First-principles data

Formula  Space group  System  Theory  Computed electronic band gap [eV]  experimental value
Al<sub>4</sub>Cu<sub>2</sub>Ag  No. 166  in the AgCu<sub>2</sub>Sn<sub>4</sub> lattice  HISS  0.0  -
GaTlSSe  No. 186  -  GAM  0.4  -
sulfurous dichloride  No. 14  external pressure of 2 GPa  HSE06+D3  5.0  -
C4H10  P21/c  at 3 GPa  PBEsol  7.2  -
GaTi<sub>2</sub>N  No. 194  -  TASK  0.0  -
Ni<sub>3</sub>Sb<sub>2</sub>  No. 72  (001) in-plane biaxial strain of -1%  r2SCAN  0.0  -
Ti3SnO8  P2  +1.5% uniaxial strain along [100]  r2SCANh  3.7  -
C2H8CaN2O4Te2  P21/c  at 8 GPa  revM11  8.9  -
C18H10Cl2Bi2  P21/c  -  DD-r2SCANH  4.5  -
NiSrGe<sub>2</sub>  No. 63  (010) in-plane biaxial strain of -1.2%  PBEsol  0.0  -
WBa<sub>2</sub>O<sub>5</sub>  No. 62  -  HSE06  4.3  band gap 3.9 eV (powder, UV-vis diffuse reflectance)
Cu<sub>4</sub>BaSe<sub>3</sub>  No. 63  (100) in-plane biaxial strain of -1.5%  r2SCAN  0.2  -
NiCoFe<sub>10</sub>  No. 2  -  HSE06  0.0  -
ordered LaBi<sub>2</sub>O<sub>4</sub>Br<sub>0.5</sub>Cl<sub>0.5</sub>  No. 139  -  M06-SX  2.4  -
ordered Mg<sub>0.6</sub>Zn<sub>0.4</sub>S<sub>0.2</sub>Te<sub>0.8</sub>  No. 160  in the Cd<sub>3</sub>Zn<sub>2</sub>STe<sub>4</sub> lattice  PBEsol  0.7  -
C12H28NiP2Se4  P21/c  at 1.5 GPa  r2SCAN-L  1.1  -
VPbO2  R-3m  spins up-up-down-down  HSE06  0.0  -
ordered Sr<sub>0.5</sub>Ca<sub>0.5</sub>Y<sub>2</sub>O<sub>4</sub>  No. 38  -  r2SCAN  3.7  -
ordered Fe<sub>2</sub>Ga<sub>0.5</sub>Al<sub>2.5</sub>  No. 123  AFM, alternating (110) planes  HSE06  0.0  -
lithium hexachloroniobate  No. 148  -  HSE06  3.2  -
SnGa<sub>4</sub>Sb<sub>2</sub>Te  No. 42  Fmm2 atomic arrangement  B1WC  0.4  -
SbSeI  Pnma  +1.5% biaxial strain in the (001) plane  HSE06@PBE  2.0  unstrained SbSeI (Pnma): band gap 1.71 eV
Sn<sub>2</sub>Cr  No. 70  -  HSE06  0.0  -
Zn<sub>6</sub>CoMn  No. 225  -  PBEsol  0.0  -
Ti2Rh2GaAl  P-6m2  -  rev-vdW-DF2  0.0  -
Ga<sub>2</sub>STe<sub>2</sub>  No. 12  -  HSE06+D3(BJ)  1.6  -
hexalithium uranate  No. 166  uniaxial strain ε = +1% along [1-100]  DD-RSH-CAM  6.6  -
YLa<sub>3</sub>Cd<sub>2</sub>O<sub>8</sub>  No. 38  in the Mg<sub>2</sub>La<sub>3</sub>YO<sub>8</sub> lattice  WC  0.0  -
Zn<sub>2</sub>CuAu  No. 59  (001) biaxial strain, ε<sub>∥</sub> = -2.4%, ε<sub>⊥</sub> = 0  r2SCAN  0.0  -
Ti3Ru3IrPt2Sn3  Imm2  +2.25% uniaxial strain along [100], other dimensions held  HSE06  0.0  -
Ge<sub>3</sub>Se<sub>2</sub>Te  No. 10  -  HSE06  0.0  -
Ni<sub>9</sub>Hf<sub>2</sub>Mg  No. 123  -  BEEF-vdW  0.0  -